1. (101) tetragonal ordered RhIn0.2Al0.8 surface (space group P4/mmm, tetragonal), 8.7 Å film: DFT (r2SCAN) mean NN distance 2.490 Å, film thickness t from the outermost nuclear positions 8.032 Å, min. internuclear distance 2.423 Å
2. tetragonal Ba2Bi (space group I4/mmm, tetragonal), neutral barium vacancy (V_Ba) (8-fold site), 30-atom cell: hybrid DFT (HSE06) density of electronic states g(E) within roughly 0.4 eV on either side of the Fermi level 0.355 states/eV per atom
3. (101) tetragonal Au3BiMg2 surface (space group P4/mmm, tetragonal), 12.7 Å film: optB88-vdW density of electronic states g(E) within roughly 0.2 eV on either side of the Fermi level 0.420 states/eV per atom
4. GaIr2Ta, thin (100)-oriented layer, about 8 Å thick ({110} on the underlying tetragonal axes), with Si for the outermost Ga: DFT (r2SCAN) (remark: doubtful) density of electronic states g(E) within roughly 0.2 eV on either side of the Fermi level 0.590 states/eV per atom
5. Sr2V2O7 (space group C2/m): CHGNet 0.3.0 (machine-learned potential) (remark: without LO-TO splitting) highest-frequency Γ mode without LO–TO splitting 838 1/cm
6. (11-20) hexagonal Cu4Ga2ScZr surface (space group P-6m2, hexagonal), 10.4 Å film: DFT (PBEsol) density of electronic states g(E) within roughly 0.2 eV on either side of the Fermi level 0.652 states/eV per atom
7. (10-10) rhombohedral Mo7Ta surface (space group R-3m, rhombohedral), 5.1 Å film: DFT (PBEsol) computed E_gap 0.00 eV
8. rhombohedral SrZn3 (space group R-3m, rhombohedral): r2SCAN+SOC formation energy from the elements -0.24 eV/atom
9. tetragonal BiLaY (space group I4/mmm, tetragonal), zirconium on the lanthanum site (Zr_La), 1 in 10: hybrid DFT (HSE06) substitution energy 0.73 eV
10. tetragonal CaRhSi (space group P4/nmm, tetragonal), indium on the silicon site (In_Si), 1 in 8: hybrid DFT (HSE06) density of electronic states g(E) within roughly 0.4 eV on either side of the Fermi level 0.384 states/eV per atom
11. (100) orthorhombic GaTi3 surface (space group Pmmn, orthorhombic), 9.2 Å film: r2SCAN+rVV10 density of electronic states g(E) within roughly 0.2 eV on either side of the Fermi level 1.071 states/eV per atom
12. rhombohedral AlH6Nd (space group R-3m, rhombohedral): DFT (PBEsol) volume 8.6 Å3/atom
13. orthorhombic MgPtSi (space group Pnma, orthorhombic): r2SCAN+D3(BJ)+SOC density of electronic states g(E) within roughly 0.4 eV on either side of the Fermi level 0.286 states/eV per atom
14. orthorhombic indium monosulfide (space group Pnnm, orthorhombic): hybrid DFT (HSE06) computed largest gap near EF 2.182 eV, computed energy separation between the highest filled and lowest empty states 2.182 eV; vs experiment: band gap = 1.9 eV (single crystal, 300 K, optical measurements)
15. monoclinic Gd3O3Sb (space group C2/m, monoclinic), barium on the gadolinium site (Ba_Gd) (site 2 of 3), 8.33% Ba: DFT (PBEsol) (remark: not the ground state) density of electronic states g(E) within roughly 0.4 eV on either side of the Fermi level 0.268 states/eV per atom, spin polarization P close to the Fermi level -76.22 %, highest spin magnetic moment among all atomic sites 6.837 Bohr magnetons
16. alpha-quartz silica (space group P3221, trigonal): MACE-MPA-0 (machine-learned potential) volume 13.4 Å3/atom; vs experiment: volume = 12.58 Å³/atom (diffraction)
17. tetragonal Co4Mn2Ni8PdPt (space group I-42m, tetragonal): PET-OMat-S (machine-learned potential) formation energy from the elements -0.03 eV/atom
18. trigonal CaGeMg (space group P31m, trigonal), neutral germanium vacancy (V_Ge) (next to 3 Ca and 6 Mg), 27-atom cell: r2SCAN+rVV10 (remark: doubtful: the moment doesn't fit the electron count, so bands are partly filled on this k-mesh) total magnetization of the cell 0.518 Bohr magnetons, highest spin magnetic moment among all atomic sites 0.030 Bohr magnetons
19. monoclinic ordered PtSe1.5Te0.5 (space group C2/m, monoclinic): r2SCAN+rVV10 density of electronic states g(E) within roughly 0.4 eV on either side of the Fermi level 0.278 states/eV per atom
20. tetragonal Ca6GaZn (space group I4/mmm, tetragonal): MACE-MPA-0 (machine-learned potential) c44 18.23 GPa, ν (Hill average) 0.213, longitudinal acoustic velocity (polycrystalline average) 4.226 km s⁻¹, polycrystalline transverse sound velocity 2.551 km s⁻¹, Debye temperature from elastic wave velocities 261.1 K
21. NiAs-type PtSn (space group P63/mmc, hexagonal), cobalt on the tin site (Co_Sn), 1 in 16: DFT (PBEsol) substitution energy 2.55 eV
22. triclinic B2Ga2InN5 (space group P1, triclinic): DFT (r2SCAN) density ρ 6.025 g/cm^3, mean NN distance 1.709 Å, a-axis length 5.268 Å, b 6.035 Å, lattice parameter c 6.618 Å, mean bond length at the Ga site for 4-fold coordination 1.950 Å
23. orthorhombic Hf4N8SnZr (space group Amm2, orthorhombic): mBJ directionally averaged hole effective mass (harmonic mean) 0.656 m_e
24. SrYAu2Al2 (space group Pmn21): DFT (r2SCAN) density of electronic states g(E) within roughly 0.4 eV on either side of the Fermi level 0.520 states/eV per atom, mixing enthalpy with respect to Pnma SrAuAl and Pnma YAuAl 39.99 meV per atom
25. tetragonal CuNb6Ni (space group I4/mmm, tetragonal): r2SCAN+rVV10 density of electronic states g(E) within roughly 0.2 eV on either side of the Fermi level 0.990 states/eV per atom
26. monoclinic Mo2O9Zn3 (space group P21/m, monoclinic), bismuth on the zinc site (Bi_Zn) (site 2 of 3), 1 in 6: DFT (r2SCAN) substitution energy 2.75 eV
27. hexagonal PdSnZr (space group P63/mmc, hexagonal), neutral palladium vacancy (V_Pd), 36-atom cell, from the pure elements: DFT (PBEsol) defect formation energy 1.66 eV
28. stannite Cu2HgS4Sn: DFT (r2SCAN) formation energy from the elements -0.39 eV/atom
29. trigonal Al4In2P5Sb (space group P3m1, trigonal), neutral indium self-interstitial (In_i), 36-atom cell: DSH (remark: doubtful) total magnetization of the cell 0.500 Bohr magnetons, highest spin magnetic moment among all atomic sites 0.009 Bohr magnetons
30. orthorhombic AgCuIn2S8Sb2 (space group Imm2, orthorhombic): r2SCAN+D3(BJ) volume 21.9 Å3/atom
31. (110) tetragonal Sc8Y surface (space group I4/mmm, tetragonal), 6.9 Å film: PET-OMat-S (machine-learned potential) surface energy γ 1.02 J m⁻²
32. Pt2Sn5, thin (10-11)-oriented layer, about 8 Å thick, with Ge for the outermost Sn: DFT (r2SCAN) computed E_gap 0.00 eV